{"compound": "Ti4PdAg", "space_group": "Cmmm", "method": "r2SCAN", "volume [Å³/atom]": 16.5}
{"compound": "Ag9Cu", "space_group": "P4/mmm", "method": "PBEsol", "formation energy [eV/atom]": 0.02}
{"compound": "wurtzite-derived Zn2PN3", "method": "HSE06", "calculated band gap [eV]": 4.19, "lab value": "band gap = 3.8 eV (powder, 295 K, diffuse reflectance)"}
{"compound": "33R-SiC", "space_group": "R3m", "method": "LDA", "calculated smallest direct gap [eV]": 3.139, "lab value": "SiC (3C, F-43m): smallest direct gap = 6.0 eV (298 K)"}